Simulation summary

SnGeSSe in Pmc2<sub>1</sub>, no. 26 / rev-vdW-DF2 / theoretical smallest direct gap: 0.810 eV
Ga2Al3NP4 in Cm, (010) surface, 7.4 Å film / HSE06@PBE / theoretical smallest direct gap: 2.337 eV
gallium dichloride (GaCl<sub>2</sub>) in Pnna, no. 52, (001) slab, film thickness 4.7 Å / PBEsol / theoretical smallest direct gap: 3.999 eV
yttrium oxide (Y<sub>2</sub>O<sub>3</sub>) in R-3c, no. 167, (0001) slab, film thickness 10.1 Å / HSE06@PBE / theoretical smallest direct gap: 3.949 eV; vs experiment: bulk Y2O3 (bixbyite, Ia-3): band gap = 5.5 eV
KYS<sub>2</sub>(11-20) surface in R-3m, no. 166, film thickness 8.1 Å / PBEsol / theoretical smallest direct gap: 2.478 eV
PbCdTe<sub>2</sub> in R3m, no. 160 / HSE06@PBE / theoretical smallest direct gap: 1.006 eV
NaZnAs(100) surface in P4/nmm, no. 129, film thickness 10.3 Å / PBE+D3(BJ) / theoretical smallest direct gap: 0.198 eV
alpha-cristobalite silica(100) surface, film thickness 10.1 Å / HSE06@PBE / theoretical smallest direct gap: 4.252 eV; vs experiment: bulk SiO2 (P42/mnm): optical gap = 8.75 eV (single crystal, 290 K, optical absorption threshold)
CuPt-ordered GaP<sub>0.5</sub>As<sub>0.5</sub>(11-20) surface in R3m, no. 160, film thickness 5.9 Å / HSE06@PBE / theoretical smallest direct gap: 1.208 eV; vs experiment: GaP0.5As0.5 (alloy, F-43m): smallest direct gap = 2.04 eV (polycrystal, 1e+17 carriers per cm³, 300 K, electroreflectance)
polar orthorhombic zirconia(100) surface, film thickness 5.3 Å / RPBE (remark: doubtful: the cells may differ in a second way, such as a distortion that only some of them made, so their differences needn't come from the stated change) / theoretical smallest direct gap: 3.767 eV; vs experiment: bulk ZrO2 (monoclinic, P21/c): smallest direct gap = 5.3 eV (electron energy loss spectroscopy)
zinc selenate (ZnSeO<sub>4</sub>) in P2/c, no. 13, (001) slab, film thickness 9.6 Å / PBE (remark: doubtful: the cells may differ in a second way, such as a distortion that only some of them made, so their differences needn't come from the stated change) / theoretical smallest direct gap: 2.846 eV
SnGe<sub>2</sub>STe<sub>2</sub>(010) surface in Cm, no. 8, film thickness 4.2 Å / HSE06@PBE / theoretical smallest direct gap: 1.591 eV